Computed values

crystal & space group & system & method & remark & result & experiment \\
\hline
GeCu & P63/mmc & - & r2SCAN meta-GGA & - & ρab (phonon-limited, 300 K) 9.019 μΩ-cm; ρc (phonon-limited, 300 K) 11.31 μΩ-cm; λe-ph 0.596; electron mean free path (EMFP) at room temperature 8.432 nm & - \\
NaIO₃ & No. 161 & - & r2SCAN meta-GGA & - & V/N 15.6 Å³/atom & NaIO3 (Pna21): volume = 14.94 Å³/atom (diffraction) \\
fluorite-type NiSi₂ & - & uniaxial strain ε = +2% along [110] & optB88-vdW & - & computed energy gap 0.00 eV & - \\
HfZrSe2Te2 & P-3m1 & - & optB88-vdW & - & bulk elastic modulus 31 GPa & - \\
HfV3P2 & I4mm & +0.75% biaxial strain in the (110) plane & r2SCAN meta-GGA & - & cell parameter a 3.559 angstrom; c-axis lattice parameter 13.37 angstrom; density 7.712 g/cm3; mean distance to the closest neighbouring atom 2.509 angstrom; min. Hf–1NN distance 2.528 angstrom; longest Hf bond length in the first coordination shell 2.609 angstrom & - \\
YLu3Sb2Se2 & Cm & - & r2SCAN meta-GGA & - & minimum optical phonon frequency ω_min at the Γ point (imaginary modes negative) 64.78 cm⁻¹ & - \\
TiCo₂In & No. 225 & - & OFR2 & - & magnetic moment per atom 0.26 μB/atom & - \\
ferroelectric orthorhombic ZrO₂ & - & - & r2SCAN meta-GGA & - & longest Zr bond length in the first coordination shell 2.268 angstrom & - \\
Na2TiTeO6 & R-3 & - & DFT (PBEsol) & - & electron band mass 0.60 m_e & - \\
AlB₂P₃ & No. 156 & - & HSE06 hybrid DFT & - & computed min. direct gap 2.271 eV & - \\
B₂SiGe₃P₂ & No. 5 & - & DFT (PBEsol) & - & electron band mass 0.31 m_e & - \\
As₄Se₅ & No. 11 & - & r²SCAN+D3(BJ) & without LO-TO splitting & highest Γ-point phonon frequency 256 cm⁻¹ & - \\
Mg₂ZnCd₃Se₂Te₄ & No. 5 & - & DFT (PBEsol) & - & electron band mass 0.10 m_e & - \\
ZrAu₂Al & No. 194 & - & WC+SOC & - & density of electronic states g(E) within roughly 0.2 eV on either side of the Fermi level 0.535 states/eV per atom & - \\
GaSnSbTe₄ & No. 160 & - & r2SCAN meta-GGA & - & density of electronic states g(E) within roughly 0.2 eV on either side of the Fermi level 0.341 states/eV per atom & - \\
K₂SeCl₄ & No. 139 & - & vdW-DF2 & doubtful & harmonic mean of the directional hole effective masses 5.334 m_e & - \\